Ge2 Si2 Sn3 [P1], neutral germanium-site vacancy (site 2 of 4), 28-atom cell | PBEsol | maximum change in position of a host atom: 2.621 angstrom
Zn<sub>2</sub>SiO<sub>4</sub>-V [Imma], indium-for-silicon substitution, 1 in 4 | r2SCAN | a: 5.792 angstrom | cell parameter along the b axis: 11.77 angstrom | unit cell dimension c: 8.508 angstrom | average distance from the dopant site to its 4 nearest neighbors: 2.034 angstrom | change in cell volume per atom: 4.833 %
Mo1 S8 Ta2 V1 [Pmm2], neutral hydrogen interstitial, 24-atom cell | r2SCAN+D3(BJ) | density of states within about 0.4 eV of the Fermi energy: 0.353 states/eV per atom | spin polarisation near the Fermi level: -9.39 % | cell spin magnetic moment: 2.934 Bohr magnetons | maximum site-projected spin moment: 0.905 Bohr magnetons
Mg2Cd3S4Te [I-4m2], Ga substituting for Cd (next to 4 S), 1 in 15 | r2SCAN+D3(BJ) (remark: doubtful: it includes the strain energy of another functional's geometry) | substitution energy E<sub>sub</sub>: 1.34 eV
ordered In<sub>0.75</sub>Al<sub>0.25</sub>Sb<sub>0.25</sub>As<sub>0.75</sub> [Amm2] | PET-OMAD-S (machine-learned potential) | B<sub>0</sub>: 53 GPa
ordered Ti<sub>2</sub>Ga<sub>0.5</sub>Al<sub>0.5</sub>N [P-6m2], neutral titanium-site vacancy (site 1 of 2), 32-atom cell | r2SCAN | density of states within about 0.4 eV of the Fermi energy: 0.403 states/eV per atom
Br6 K3 La1 [R-3] | rev-vdW-DF2 (remark: doubtful: it includes the strain energy of another functional's geometry) | formation energy per atom: -2.14 eV atom⁻¹
Cl4 F1 H1 La2 [C2/m] | SevenNet-0+D3(BJ) (machine-learned potential) (remark: doubtful: it relaxed to a cell whose proportions differ from the given one's by over 8%) | formation energy per atom: -2.57 eV atom⁻¹
Cu1 Pd3 Pt2 [P4/mmm] | r2SCAN | a: 2.757 angstrom | unit cell dimension c: 11.41 angstrom
Mg1 O2 [Pa-3] | DSH | computed maximum gap around the Fermi energy: 9.150 eV | computed energy separation between the highest filled and lowest empty states: 9.150 eV [expt.: Mg1 O2 (Pa-3): optical gap 4.41 eV (nanostructure, UV-Vis absorption)]
Al2 In1 Ir2 Ni1 Ti3 [Amm2], (010) face, 18.7 Å film | TASK | density of states within about 0.2 eV of the Fermi energy: 0.484 states/eV per atom
Hf2TaS2Se4 [P3m1], neutral Ta-on-Hf antisite (next to 3 S and 3 Se), 36-atom cell, from the pure elements | PET-MAD-S 1.6 (machine-learned potential) (remark: doubtful: it includes the strain energy of another functional's geometry) | formation energy E<sub>f</sub>: 1.97 eV
ordered In<sub>0.5</sub>Ga<sub>1.5</sub>NAs [Pm], selenium-for-arsenic substitution (next to 3 Ga and 1 In), 1 in 8 | r2SCAN+SOC | density of states within about 0.4 eV of the Fermi energy: 0.069 states/eV per atom
Al5 Ni2 Ta1 [I4/mmm] | r2SCAN | mean atomic volume: 13.7 Å^3/atom
Ba3Sr2In4 [P-3m1] | r2SCAN | density of states within about 0.2 eV of the Fermi energy: 0.707 states/eV per atom
O6 Sn1 V2 [P-31m] | SevenNet-l3i5 (machine-learned potential) | mean atomic volume: 11.0 Å^3/atom